The (100) surface of FeIr2Ni8 (C2/m) (12.3 Å film) was studied in HISS (remark: doubtful: the run may have ended in a false, metastable or unconverged electronic or spin state), where its density of states within about 0.2 eV of the Fermi level equals 0.212 states/eV per atom and its spin polarisation near the Fermi level equals 18.41 %.

A neutral vacancy on the S sublattice (site 1 of 3) in ordered W0.75Mo0.25S0.75Te1.25 (P1) (24-atom cell, chemical potentials of the pure elements) was studied in SevenNet-0 (machine-learned potential) (remark: doubtful: it includes the strain energy of another functional's geometry), where its formation energy equals 2.77 eV.

Within r2SCAN+D3(BJ), TiMoS3Te (P3m1) is found to have a lattice constant a of 3.323 Å and a lattice constant c of 25.31 Å.

Au substituting for Pd in Ti6PdIn (Pm-3) (1 in 4) was studied in PBEsol, where its density of states within about 0.4 eV of the Fermi level equals 1.223 states/eV per atom.

Within PBEsol, ordered Sr0.5Ca0.5Si0.75Ge0.25N (Pm) is found to have a density of 4.055 g/cm³, a mean distance to the nearest neighbour of 1.997 Å, a lattice constant a of 7.176 Å, a lattice constant b of 3.648 Å, a lattice constant c of 7.327 Å and a β of the conventional cell of 90.09 °.

A (010) thin film of Au3In5Sn (film thickness ~14 Å, {110}-oriented with respect to the parent cubic axes, Sb in place of the outermost In) was studied in PBEsol (remark: doubtful), where its density of states within about 0.2 eV of the Fermi level equals 0.369 states/eV per atom.

A sheet of VPt3S4Se4 (Pm) (2 layers) was studied in rVV10, where its largest spin moment on one atom equals 1.115 μB.

AuKMgSe2 (P2/c) was studied in r²SCAN, where its lattice constant a equals 7.334 Å, its lattice constant b equals 5.656 Å and its lattice constant c equals 6.937 Å.

Within PBEsol, GdRu2Si2 (I4/mmm) is found to have a density of states within about 0.4 eV of the Fermi level of 0.543 states/eV per atom, a spin polarisation near the Fermi level of -8.08 % and a largest spin moment on one atom of 7.021 μB. Measurements on GdRu2Si2 (I4/mmm) find an ordered moment of 6.98 μB (tetragonal ThCr2Si2-type, for Gd, 5 K, neutron powder diffraction).

A neutral vacancy on the Si sublattice in AlN3SiSr (P2_1) (48-atom simulation cell) was studied in r²SCAN, where its mean outward shift of the defect site's first shell of neighbours equals 0.266 Å and its largest shift of a host atom equals 0.461 Å.

Within r2SCAN+D3(BJ), a neutral Cd-on-Te antisite defect (site 1 of 5) in Cd5MgSTe5 (P3m1) (36-atom cell, chemical potentials of the pure elements) (remark: doubtful: it includes the strain energy of another functional's geometry) is found to have a formation energy of 3.53 eV.

Within HSE06, AlCu2LaMg (I-4m2) (remark: doubtful: it includes the strain energy of another functional's geometry) is found to have a formation energy of -0.26 eV/atom.